Computed values

ZrS2 [R-3m] ((0001) in-plane biaxial strain of -1.5%) was studied in vdW-DF2, where its theoretical smallest direct gap equals 1.577 eV.

SnCaNa2Cl6 [R3] was studied in r2SCAN+rVV10, where its formation energy equals -2.04 eV/atom.

Eu3CaMg2 [P4/mmm] was studied in MACE-MPA-0 (machine-learned potential), where its volume equals 36.0 Å³/atom.

Within HSE06, CuZn [P-6m2] is found to have a density of states within about 0.2 eV of the Fermi level of 0.256 states/eV per atom and a mean Fermi velocity of 12.19 10⁵ m/s.

Within BEEF-vdW, TaMoSe2Te2 [P3m1] (+0.8% biaxial strain in the (0001) plane) is found to have a volume of 25.7 Å³/atom.

Within HSE06, CuAu2FrSe2 [C2/m] (+2% [010] uniaxial strain) is found to have a theoretical band gap of 2.16 eV.

Within HSE06, AuCs2Cl [Cmcm] ((001) in-plane biaxial strain of +2.4%) is found to have a longest distance from Cs to its first shell of neighbours of 3.722 Å and a strain normal to the (001) plane of -1.936 %.

Within rVV10, TiTe3 [P2_1/m] (under 4 GPa) is found to have a volume of 26.0 Å³/atom.

ZnPb4S4Se [R3m] was studied in r2SCAN+rVV10, where its theoretical band gap equals 0.51 eV.

Within rMS-RPBEl, BiK2LiCl6 [R3] is found to have a volume of 31.2 Å³/atom.

Ga4P3As [Amm2] was studied in PBE0, where its theoretical smallest direct gap equals 2.827 eV.

Within HSE06, GaIn2AlO4F4 [Cm] is found to have a bulk modulus of 122 GPa.

Within r2SCAN, ScInB2N4 [I-42m] is found to have a volume of 9.7 Å³/atom.

InTlThF6 [P-6] was studied in N12, where its theoretical smallest direct gap equals 2.855 eV.

Within MACE-MPA-0 (machine-learned potential), ordered Sn0.25Si0.25Ge0.5 [Pmc2_1] is found to have a lowest optical phonon at the zone centre (negative if imaginary) of 56.26 cm⁻¹.

CuCd5 [P4/mmm] was studied in PBEsol, where its volume equals 19.0 Å³/atom.

Within HSE06, ZnAu4Hf [Cmmm] is found to have a volume of 17.5 Å³/atom.

Cu2Mg2Ba [I4/mmm] was studied in PBEsol, where its volume equals 22.7 Å³/atom.

Within MACE-MPA-0 (machine-learned potential), NbSiAs [P4/nmm] (-1% biaxial strain in the (110) plane) is found to have an energy relative to the unstrained cell of 4.215 meV/atom and a mean in-plane stress, positive in tension of -4.174 GPa.

BiNaSSe [R3m] was studied in PBEsol, where its elastic constant C33 equals 54.26 GPa, its elastic constant C44 equals 23.35 GPa, its Poisson's ratio (Hill average) equals 0.253, its longitudinal speed of sound in a polycrystal equals 3.551 km/s, its transverse speed of sound in a polycrystal equals 2.042 km/s and its elastic Debye temperature equals 231.3 K.

Within HSE06, Al2Rh3Fe [P4/mmm] (-3% [100] uniaxial strain) is found to have a volume of 13.1 Å³/atom.

Ga3ZnPt4Ge4 [P-43m] was studied in PBEsol, where its bulk modulus equals 132 GPa.

When AlN (F-43m) is measured, the smallest direct gap is 5.93 eV (film, spectroscopic ellipsometry). Within r2SCANh, AlN [Fm-3m] ((111) in-plane biaxial strain of -0.5%) is found to have a theoretical smallest direct gap of 7.498 eV.

Within AM05, Ni4Pt2FeMn [C222] (remark: doubtful: it includes the strain energy of another functional's geometry) is found to have a formation energy of -0.13 eV/atom.

Within r2SCAN, ScRbTe2 [R-3m] (+0.5% [1-100] uniaxial strain) is found to have a volume of 34.4 Å³/atom.

Within rVV10, Ge2MnSe4 [R-3m] (at 1 GPa) is found to have a largest spin moment on one atom of 2.959 μB.

LaOs2Si2 [I4/mmm] was studied in HISS, where its theoretical band gap equals 0.00 eV.

PbBaSr2Te4 [P2/m] was studied in r2SCAN (remark: doubtful), where its electron effective mass equals 0.29 m_e.

WSTe [R3m] (at 2 GPa) was studied in PET-MAD-S 1.6+D3(BJ) (machine-learned potential), where its mean lattice thermal conductivity at 300 K equals 22.64 W/(m K), its lattice thermal conductivity across the c axis at 300 K equals 32.32 W/(m K), its lattice thermal conductivity along the c axis at 300 K equals 3.267 W/(m K) and its mean lattice thermal conductivity at 300 K with a single isotope of each element equals 23.82 W/(m K).

Within PBEsol, Rh5Mg [R32] is found to have a formation energy of -0.10 eV/atom.

AlGeP [P3m1] was studied in RS-DDH, where its theoretical smallest direct gap equals 1.588 eV.

Cu2GaScS4 [I-42m] (on the lattice of Cu2GaAlS4) was studied in PBEsol (remark: without LO-TO splitting), where its highest zone-center phonon equals 407 cm-1.